Compound & Symmetry & Case & Theory & Remark & Result & experiment \\
\hline
RbMgCuTe2 & I-4m2 & +1% uniaxial strain along [110] & HSE06 & - & unit-cell parameter a 4.446 Å; lattice parameter c 15.47 Å; density 4.653 g/cc; average nearest-neighbor distance 2.977 Å; shortest Mg nearest-neighbour distance 2.763 Å; longest Mg–neighbour distance in the first coordination sphere 3.168 Å & - \\
TlAuBr4 & C2/m, no. 12 & - & r2SCAN+rVV10 & - & unit-cell parameter a 7.741 Å; unit-cell parameter b 12.86 Å; lattice parameter c 4.169 Å; density 6.130 g/cc; average nearest-neighbor distance 2.608 Å; lattice parameter β (conventional cell) 109.8 ° & - \\
KTP-type TiRbPO5 & - & - & PBEsol & - & unit-cell parameter a 12.96 Å; unit-cell parameter b 6.505 Å; lattice parameter c 10.57 Å; density 3.644 g/cc; average nearest-neighbor distance 1.760 Å; shortest P nearest-neighbour distance 1.534 Å & a = 12.963, b = 6.503, c = 10.562 Å (293 K, diffraction, on the paper's own axes), density = 3.64 g/cm³ (KTP type) \\
gamma′-Co3Nb & - & - & r2SCAN & - & unit-cell parameter a 3.601 Å; density 9.594 g/cc; average nearest-neighbor distance 2.546 Å; shortest Nb nearest-neighbour distance 2.546 Å; longest Nb–neighbour distance in the first coordination sphere 2.546 Å & - \\
MgCd5ZnTe7 & R3m & -2% uniaxial strain along [11-20] & r2SCAN & - & unit-cell parameter a 4.588 Å; lattice parameter c 79.08 Å; density 5.419 g/cc; average nearest-neighbor distance 2.780 Å; shortest Te nearest-neighbour distance 2.649 Å; longest Te–neighbour distance in the first coordination sphere 2.837 Å & - \\
C7H6ClNO4S & P-1, no. 2 & -1.5% uniaxial strain along [001] & rVV10 & doubtful: the cell may not be fully relaxed & unit-cell parameter a 6.978 Å; unit-cell parameter b 8.125 Å; density 1.820 g/cc; strain averaged over the two transverse directions 0.493 % & C7H6ClNO4S (P-1): a = 6.975, b = 8.231, c = 8.789 Å (298 K, on the paper's own axes) \\
Ge3SeTe2 & Pmmn & - & HSE06 & - & unit-cell parameter a 4.148 Å; unit-cell parameter b 12.42 Å; lattice parameter c 6.024 Å; density 5.907 g/cc; average nearest-neighbor distance 2.723 Å; shortest Ge nearest-neighbour distance 2.516 Å & - \\
PdPtSb4 & P4/mmm, no. 123 & - & r2SCAN & - & unit-cell parameter a 4.654 Å; lattice parameter c 6.620 Å; density 9.134 g/cc; average nearest-neighbor distance 2.850 Å & - \\
AlB2-type HfB2 & P6/mmm & +2% uniaxial strain along [1-100] & r2SCAN & - & unit-cell parameter a 3.180 Å; lattice parameter c 3.461 Å; density 11.08 g/cc; average nearest-neighbor distance 2.046 Å; shortest B nearest-neighbour distance 1.814 Å; longest B–neighbour distance in the first coordination sphere 1.850 Å & unstrained HfB2 (P6/mmm): density = 11.2 g/cm³ (ceramic, bulk density); unstrained HfB2 (hexagonal, P6/mmm): a = 3.141 Å \\
Zr3Bi2Sb & Cmcm & -4.5% uniaxial strain along [010] & r2SCAN & - & unit-cell parameter a 3.929 Å; unit-cell parameter b 10.24 Å; lattice parameter c 14.45 Å; density 9.299 g/cc; average nearest-neighbor distance 2.924 Å; shortest Bi nearest-neighbour distance 2.899 Å & - \\
VSn2TaTe7Se & Pm & at 8 GPa & r2SCAN+D3(BJ) & - & unit-cell parameter a 7.110 Å; unit-cell parameter b 3.613 Å; lattice parameter c 11.54 Å; density 8.084 g/cc; average nearest-neighbor distance 2.668 Å; shortest Ta nearest-neighbour distance 2.709 Å & - \\
Nb4W & C2/m, no. 12 & - & r2SCAN & - & unit-cell parameter a 13.47 Å; unit-cell parameter b 4.622 Å; lattice parameter c 2.833 Å; density 10.56 g/cc; average nearest-neighbor distance 2.799 Å; lattice parameter β (conventional cell) 98.02 ° & - \\
21R-SiC & - & at 8 GPa & r2SCAN & - & unit-cell parameter a 3.044 Å; lattice parameter c 52.27 Å; density 3.333 g/cc; average nearest-neighbor distance 1.864 Å; shortest C nearest-neighbour distance 1.863 Å; longest C–neighbour distance in the first coordination sphere 1.872 Å & SiC (21R, R3m) at ambient pressure: a = 3.08, c = 52.89 Å; SiC (hexagonal, P63mc) at ambient pressure: density = 3.21 g/cm³ (293 K) \\
La4GeSi3 & Pmm2 & - & r2SCAN & - & unit-cell parameter a 4.025 Å; unit-cell parameter b 4.610 Å; lattice parameter c 11.29 Å; density 5.644 g/cc; average nearest-neighbor distance 2.861 Å; shortest La nearest-neighbour distance 3.157 Å & - \\
Li3MgIn4 & P-4m2 & - & r2SCAN & - & unit-cell parameter a 5.152 Å; lattice parameter c 6.363 Å; density 4.959 g/cc; average nearest-neighbor distance 3.020 Å & - \\
WMn2B4 & Immm & +1.5% biaxial strain in the (010) plane & PBEsol & - & unit-cell parameter a 3.044 Å; unit-cell parameter b 3.033 Å; lattice parameter c 12.95 Å; density 9.364 g/cc; average nearest-neighbor distance 1.975 Å; shortest W nearest-neighbour distance 2.342 Å & - \\